Br5I2LaRa2 (No. 11)
functional: r2SCAN+rVV10
volume: 36.8 Å^3/atom

B2Ba2CaO6 (No. 166)
functional: DFT (r2SCAN)
volume: 13.8 Å^3/atom
observed: B2Ba2CaO6 (C2/m): volume 13.76 Å³/atom (diffraction)

LiCdPSe4 (I-4)
functional: DFT (r2SCAN)
volume: 27.2 Å^3/atom

BiIrTe (No. 146)
functional: rev-vdW-DF2
volume: 23.8 Å^3/atom

K2MgSe4Sn (No. 121)
functional: r2SCAN+rVV10
volume: 27.5 Å^3/atom

β-CrHgO4
functional: DFT (r2SCAN)
volume: 15.0 Å^3/atom

SrZnGe (P63/mmc)
functional: r2SCAN+rVV10
volume: 24.1 Å^3/atom

Ti2NbH2 (I4/mmm)
functional: DFT (r2SCAN)
volume: 11.2 Å^3/atom

BrTe2Tl2 (No. 38)
functional: r2SCAN+rVV10
volume: 35.7 Å^3/atom

Ca2H2O (No. 164)
functional: HSE06+D3
volume: 12.5 Å^3/atom

O8UV2 (No. 50)
functional: r2SCAN+rVV10
volume: 12.7 Å^3/atom
observed: O8UV2 (Pnma): volume 15.90 Å³/atom (diffraction)

H2O3PRb (No. 1)
functional: hybrid DFT (HSE06)
volume: 15.3 Å^3/atom
observed: H2O3PRb (P21/c): volume 14.09 Å³/atom (150 K, diffraction)

CaIrAs (P213)
functional: DFT (r2SCAN)
volume: 21.6 Å^3/atom

Cs3Mn2GeCl9 (Amm2)
functional: r2SCAN+rVV10
volume: 27.2 Å^3/atom

BaTe4Th (No. 12)
functional: r2SCAN+rVV10
volume: 35.3 Å^3/atom

KBH4 (P3m1)
functional: DFT (r2SCAN)
volume: 11.8 Å^3/atom
observed: KBH4 (P42/nmc): volume 12.01 Å³/atom (diffraction)